In2Te3Se2 in C2/m / QSGW with the vertex / vertex-corrected QSGW band gap 1.74 eV / lowest direct QP bandgap (QSGW incl. vertex correction) 1.96 eV
Zn3BeSe4 in I-42m / QSGW with the vertex / vertex-corrected QSGW band gap 3.63 eV / lowest direct QP bandgap (QSGW incl. vertex correction) 3.63 eV
WS2 in P63/mmc / QSGW with the vertex / vertex-corrected QSGW band gap 1.35 eV / lowest direct QP bandgap (QSGW incl. vertex correction) 2.38 eV [observed: band gap 1.35 eV (2H, single crystal, 300 K, indirect, optical absorption), smallest direct gap 1.97 eV (roughly, as the A exciton's energy, at an unstated temperature, by spectroscopic ellipsometry, on exfoliated multilayer flakes)]
3R-MoSe2 / QSGW with the vertex / vertex-corrected QSGW band gap 1.30 eV / lowest direct QP bandgap (QSGW incl. vertex correction) 1.78 eV [observed: MoSe2 (3-layer polytype, R3m): optical gap 1.51 eV (nanostructure, 2 layers, photoluminescence); MoSe2 (P63/mmc): smallest direct gap 1.42 eV (bulk)]
monoclinic B2MoO6 in C2, No. 5 / QSGW with the vertex / vertex-corrected QSGW band gap 8.38 eV / lowest direct QP bandgap (QSGW incl. vertex correction) 8.46 eV
tetragonal BeGe2N4Zn in I-4, No. 82 / QSGW with the vertex / vertex-corrected QSGW band gap 4.50 eV / lowest direct QP bandgap (QSGW incl. vertex correction) 4.50 eV
cubic ClMoS in F-43m, No. 216 / QSGW with the vertex / vertex-corrected QSGW band gap 2.00 eV / lowest direct QP bandgap (QSGW incl. vertex correction) 2.00 eV
rhombohedral Ag2NbO6Ta in R3, No. 146 / QSGW with the vertex / vertex-corrected QSGW band gap 4.19 eV / lowest direct QP bandgap (QSGW incl. vertex correction) 4.19 eV
tetragonal AlMnSi in P4/nmm, No. 129 / QSGW with the vertex / vertex-corrected QSGW band gap 0.83 eV / lowest direct QP bandgap (QSGW incl. vertex correction) 1.23 eV
AlSiCN in R3m / QSGW with the vertex / vertex-corrected QSGW band gap 3.44 eV / lowest direct QP bandgap (QSGW incl. vertex correction) 4.19 eV
cubic H2Mg in Pa-3, No. 205 / QSGW with the vertex / vertex-corrected QSGW band gap 5.01 eV / lowest direct QP bandgap (QSGW incl. vertex correction) 5.67 eV